r2SCAN+rVV10 run on monoclinic ScOF(100) surface [C2/m] finished: surface energy σ = 0.33 J m-2
r2SCAN+rVV10 run on beta-MoGe2(110) surface [I4/mmm] finished: workfunction = 4.26 eV
DFT (r2SCAN) run on monoclinic Er2Pt9Ga3(31-1) surface [C2/c] finished: surface energy σ = 1.73 J m-2
r2SCAN+rVV10 run on monoclinic KGe3P3 [C2/m] finished: mass per unit volume = 3.50 g cm⁻³, energy above the lowest-energy combination of other phases = 27 meV atom⁻¹, cohesive energy = 3.62 eV/atom
PBE0 run on tetragonal NaLiCa2Lu2Si2O8F4 [I41/acd] finished: calculated E_gap = 7.17 eV
DFT (r2SCAN) run on CaHf2ZrN4 [P21/m] finished: bulk modulus B = 218 GPa
r2SCAN+rVV10 run on triclinic N2S4O2 [P-1] finished: formation enthalpy = -0.11 eV/atom
an optimally tuned hybrid (PBE-based) run on trigonal BiScSnO6 [P321] finished: tuned short-range exact-exchange admixture = 22.1 %, spatial spread of the Wannier orbital on which the hybrid functional is tuned = 0.93 Å²
DFT (r2SCAN) run on MgW2N4 [Pnnm], (210) surface finished: workfunction = 5.62 eV
band alignment (HSE06, as a correction to r2SCAN+rVV10) run on orthorhombic Ge2SiO6(100) surface [Pnma], against: GaAs (remark: about 0.5 eV more on a face of like energy) finished: HSE06 conduction band offset relative to GaAs for the most stable surface = -0.53 eV, barrier height min(Φ_e, Φ_h) from GaAs at the HSE06 level = -0.53 eV
r2SCAN, against HSE06's band edges run on GaAl3N4 [Pmn21], interstitial Cu finished: donor CTL below the CB minimum = 0.93 eV, depth of the defect's deepest level from the nearer band edge = 0.93 eV
r2SCAN+rVV10 run on tetragonal NaSr5Ca2MnMo7O32 [P-4] finished: modulus of elasticity = 91 GPa
DFT (r2SCAN) run on orthorhombic Pt5In3 [Pbam] finished: mean atomic volume = 16.9 Å³/atom
r2SCAN with the RPA's correction run on tetragonal YAu2 [I4/mmm] finished: average vacancy-set energy with RPA correction = 1.73 eV
DFT (r2SCAN) run on tetragonal KGd2Ru8Si4As4 [P4/mmm] (remark: the magnetic order is undecided) finished: largest atom-resolved magnetic moment = 7.06 μB, magnetization = 0.00 T, abs((N_↑ − N_↓)/(N_↑ + N_↓)) at E_F = 0.00 %, FM stabilisation energy against the most favourable competing order = -1.5 meV per magnetic atom
DFT (r2SCAN) run on trigonal Sc6Mg2B8F [P3m1] finished: mass per unit volume = 3.19 g cm⁻³, energy above the lowest-energy combination of other phases = 38 meV atom⁻¹, cohesive energy = 5.53 eV/atom, total density of states (TDOS) at E_F = 0.41 per eV per atom
DFT (r2SCAN) run on Sr2AgO3 [Immm] finished: mean atomic volume = 15.7 Å³/atom
DFT (r2SCAN) run on monoclinic ErSiBO5 [P21/c] finished: mass per unit volume = 5.77 g cm⁻³, energy above the lowest-energy combination of other phases = 9 meV atom⁻¹
r2SCAN+U, scaled to measurement run on MgHfO3 [R3c] finished: E_em(Mn²⁺) from r²SCAN+U = 1.77 eV
hybrid DFT (HSE06) run on monoclinic InAl4N5 [P21] finished: calculated E_gap = 4.21 eV [measured: Al0.8In0.2N (alloy, P63mc): band gap = 4.24 eV (film, along c, 300 K, spectroscopic ellipsometry)]
DFT (r2SCAN) run on BaCu9Al4 [I4/mcm] finished: formation enthalpy = -0.19 eV/atom
DFT (r2SCAN) run on tetragonal SrCa3Y2Hf8Cu3Te6 [I4/mmm] finished: mean atomic volume = 25.6 Å³/atom
r2SCAN+U run on tetragonal Ba18NiHf8O36 [I4/mmm] finished: bulk modulus B = 117 GPa
r2SCAN+rVV10 run on Ac3Sb2N [Pnma] finished: formation enthalpy = -1.47 eV/atom
DFT (r2SCAN) run on β-AgI(10-10) surface [P63mc] finished: surface energy σ = 0.11 J m-2
DFT (r2SCAN) run on monoclinic Nb29Se6S4 [C2/m] finished: elongation of the Wulff polyhedron = 1.23, flatness of the equilibrium crystal habit = 3.54, Wulff area ratio A_{hkl}/A_total for the dominant form = 65 %, surface energy weighted by Wulff facet area fractions = 0.71 J m-2, formation energy of a 5 nm nanoparticle = -0.368 eV/atom, sphericity (Wulff construction) = 0.67
hybrid DFT (HSE06) run on monoclinic LaTaO4 [P2/c] finished: formation enthalpy = -3.36 eV/atom
DFT (r2SCAN) run on tetragonal SrAcMgAsO6 [P42/mmc] finished: mass per unit volume = 7.15 g cm⁻³, cohesive energy = 5.49 eV/atom
HSE06, as a correction to r2SCAN+rVV10 run on cubic K4Na4Tl3InAl4F24(110) surface [P-43m] (remark: about 1.4 eV less on a face of like energy) finished: ionisation potential at the HSE06 level = 6.04 eV, HSE06 electron affinity = 0.56 eV
r2SCAN+rVV10 run on Ge3N4 [P31c] finished: rigidity modulus = 98 GPa, modulus of elasticity = 251 GPa [measured: Ge3N4 (Fd-3m): shear modulus = 188 GPa (laser ultrasonics)]
r2SCAN+rVV10 run on orthorhombic BeSnP2 [Pna21] finished: formation enthalpy = -0.29 eV/atom
r2SCAN+U run on tetragonal MgNiCrO4 [P4122] finished: calculated lowest direct bandgap = 0.40 eV